With DFT (PBEsol), we obtain for monoclinic Ba8 Ge3 O16 Si1 [No. 6] an average volume per atom of 16.3 Å³ per atom. Calculations on orthorhombic Ge1 O4 Ti1 [No. 20] with DFT (PBEsol) yield an average volume per atom of 20.5 Å³ per atom. With SevenNet-0+D3(BJ) (machine-learned potential), we obtain for tetragonal ordered CdSe0.5Te0.5 [No. 122] (at 1 GPa) an average volume per atom of 30.9 Å³ per atom. With DFT (PBEsol), we obtain for rhombohedral Al2 As5 B2 Ga1 [No. 160] an average volume per atom of 19.0 Å³ per atom. Calculations on tetragonal ordered Mg0.5Zn0.5O [No. 141] with PET-OMAD-S (machine-learned potential) yield an average volume per atom of 9.5 Å³ per atom. Calculations on monoclinic Al1 Co1 Si1 [No. 11] with AM05 yield an average volume per atom of 13.3 Å³ per atom. With r2SCAN+D3(BJ), we obtain for YAP (YAlO3) (+1.2% uniaxial strain along [100]) an average volume per atom of 10.1 Å³ per atom. Experiment gives unstrained YAlO3 (P63/mmc) a volume of 12.34 Å³/atom (diffraction). Calculations on rhombohedral Al1 Au1 Te2 [No. 166] with AM05 yield an average volume per atom of 29.8 Å³ per atom. With HSE06 hybrid DFT, we obtain for cubic Al1 Cu2 Ti1 [No. 216] an average volume per atom of 13.7 Å³ per atom. In the lab, Al1 Cu2 Ti1 (Fm-3m) shows a volume of 13.66 Å³/atom (diffraction). Calculations on trigonal Co1 Cu1 Ni1 Sn2 [No. 156] (+1% biaxial strain in the (11-20) plane) with r2SCAN meta-GGA yield an average volume per atom of 15.7 Å³ per atom. With N12, we obtain for cubic ordered Mg0.75Zn0.25O [No. 221] (-1% biaxial strain in the (001) plane) an average volume per atom of 9.1 Å³ per atom. Calculations on rhombohedral Eu1 H1 O1 [No. 166] (-1.5% biaxial strain in the (0001) plane) with DFT (PBEsol) yield an average volume per atom of 12.9 Å³ per atom. Calculations on ferruccite (NaBF4) (at 4.5 GPa) with r2SCAN+D4 yield an average volume per atom of 10.3 Å³ per atom. Experimentally, NaBF4 (Cmcm) at ambient pressure has a volume of 12.11 Å³/atom (diffraction). With SevenNet-l3i5 (machine-learned potential), we obtain for tetragonal Cu1 Ga1 Hg2 Se4 [No. 82] an average volume per atom of 26.5 Å³ per atom. Calculations on trigonal Hf1 Se6 Sn1 Zr1 [No. 149] (-0.5% biaxial strain in the (0001) plane) with PET-OMat-S+D3(BJ) (machine-learned potential) yield an average volume per atom of 24.8 Å³ per atom. Calculations on Cs2La2SSe3 [P3m1] with WC yield an average volume per atom of 34.0 Å³ per atom. With DFT (PBEsol), we obtain for cubic ordered Al0.75In0.25Se [No. 221] (+0.8% uniaxial strain along [110]) an average volume per atom of 21.1 Å³ per atom. With MACE-MPA-0 (machine-learned potential), we obtain for tetragonal Au1 Pt2 Zn1 [No. 119] (-3% biaxial strain in the (001) plane) an average volume per atom of 15.5 Å³ per atom. Calculations on monoclinic Cd3 S3 Te2 Zn2 [No. 5] with Stillinger-Weber (force field) yield an average volume per atom of 26.0 Å³ per atom. Calculations on trigonal Ga1 In1 N3 Sc1 [No. 156] (+0.75% uniaxial strain along [0001]) with DFT (PBEsol) yield an average volume per atom of 11.1 Å³ per atom. Calculations on rhombohedral Ag1 C1 N1 S1 [No. 160] (+0.5% uniaxial strain along [1-100]) with r2SCAN meta-GGA yield an average volume per atom of 22.7 Å³ per atom. Experiment gives unstrained Ag1 C1 N1 S1 (C2/c) a volume of 18.00 Å³/atom (293 K, diffraction). With DFT-LDA, we obtain for tetragonal Bi2 Br1 La1 O4 [No. 123] an average volume per atom of 17.5 Å³ per atom. Calculations on Co2FeAl [Fm-3m] (-1% biaxial strain in the (001) plane) with DFT-LDA yield an average volume per atom of 10.7 Å³ per atom. With r2SCAN+SOC, we obtain for monoclinic ordered Sn0.125Ge0.125Si0.75 [No. 6] an average volume per atom of 22.0 Å³ per atom. Calculations on rhombohedral Cd4 Mg1 S2 Se3 [No. 160] with TM yield an average volume per atom of 26.5 Å³ per atom. Calculations on tetragonal Ir2 Sc3 Zn1 [No. 123] with vdW-DF3-opt1 yield an average volume per atom of 16.8 Å³ per atom. With PET-OMat-S (machine-learned potential), we obtain for orthorhombic Ag3 O4 V1 [No. 44] (remark: doubtful: it relaxed to a cell whose proportions differ from the given one's by over 8%) an average volume per atom of 15.7 Å³ per atom. Experimentally, Ag3 O4 V1 (C2/c) has a volume of 14.58 Å³/atom (100 K, diffraction). With PET-MAD-S 1.6 (machine-learned potential), we obtain for Ti3MoIr2 [Cmmm] an average volume per atom of 15.1 Å³ per atom. With PET-MAD-S 1.6 (machine-learned potential), we obtain for trigonal ordered Ga0.25Al0.75N [No. 156] (+2.4% uniaxial strain along [0001]) an average volume per atom of 10.8 Å³ per atom. Calculations on rhombohedral Ge1 Mg2 O6 Sn1 [No. 146] with MACE-MPA-0 (machine-learned potential) yield an average volume per atom of 10.9 Å³ per atom. With r2SCAN meta-GGA, we obtain for Ba2NiCu [R3m] an average volume per atom of 34.3 Å³ per atom. Calculations on MgLa3Y2 [P4/mmm] with mBEEF yield an average volume per atom of 33.8 Å³ per atom.